DFT results

rVV10 predicts that Bi2SnSe5 (space group P1) has a calculated band gap Eg of 0.76 eV. DFT-PBEsol predicts that delafossite PdCoO2 (space group R-3m) (under +1.2% shear between [11-20] and [0001]) has a calculated band gap Eg of 0.00 eV. Experiment gives unstrained PdCoO2 (R-3m) a band gap of 0 eV (a metal, no gap). mBEEF gives MgPd2Ga (space group P63/mmc) a calculated band gap Eg of 0.00 eV. DFT (LDA) predicts that ordered ZnS0.25Se0.75 (space group Cm) ((001)-plane biaxial strain: -0.5%) has a calculated band gap Eg of 1.18 eV. DFT-HSE06 predicts that MgSnTe (space group F-43m) (using the MgPtTe cell parameters) has a calculated band gap Eg of 0.00 eV. r2SCAN+D3(BJ) gives Sn4TiS4Se6 (space group P3m1) (+2.25% equibiaxial strain in (0001), other strain components zero) a calculated band gap Eg of 0.51 eV. HSE06+D3 predicts that In2TeSe (space group P-6m2) has a calculated band gap Eg of 0.72 eV. B1WC gives Ga3AlN2P2 (space group Cm) (uniaxial strain ε = -0.75% along [010]) a calculated band gap Eg of 0.89 eV.